- Tl2TiTeO6 [R3]: HSE06 theoretical E_gap 2.08 eV
- V2Cr2C3 [Cmcm]: r2SCAN bulk elastic modulus 249 GPa
- CdIn2GeN4 [I-42m], (001)-oriented surface: r2SCAN+rVV10 (remark: may be polar) surface energy σ 1.68 J/m2
- InGa7As8 [F-43m], interstitial Zn: the study of a defect (r2SCAN, against HSE06's band edges) E_f(defect) at E_F = (E_V + E_C)/2 for the most favorable chemical potentials 1.90 eV, interstitial formation energy at mid-gap (elemental reference) 1.90 eV
- Y3NiPt [P21/m], (10-1) surface, no spin: r2SCAN work function φ 3.33 eV
- uvarovite garnet Ca3Cr2Si3O12: r2SCAN+U bulk elastic modulus 161 GPa [lab value: bulk modulus = 165.2 GPa (uvarovite)]
- ordered Cd0.25Zn0.75O [Pmn21]: HSE06 net magnetic moment μ 0.00 μB/atom
- CdCrO4 [Cmcm]: r2SCAN volume per atom 14.3 Å^3/atom [lab value: volume = 14.29 Å³/atom (diffraction)]
- pyrophyllite dehydroxylate (Al2Si4O11), ruthenium interstitial (Ru_i): the study of a defect (r2SCAN+rVV10, against HSE06's band edges) E_f(defect) at E_F = (E_V + E_C)/2 for the most favorable chemical potentials 4.56 eV, interstitial incorporation energy of ruthenium from its elemental phase, with the Fermi level at the centre of the band gap 4.56 eV
- Na2TeO3 [P21/c]: r2SCAN+rVV10 net magnetic moment μ 0.00 μB/atom
- FeNiPt6 [P4/mmm], neutral missing nickel atom (VNi), nickel-rich environment: r2SCAN formation enthalpy 0.71 eV
- Zr3N2 [Immm]: r2SCAN+rVV10 volume per atom 14.6 Å^3/atom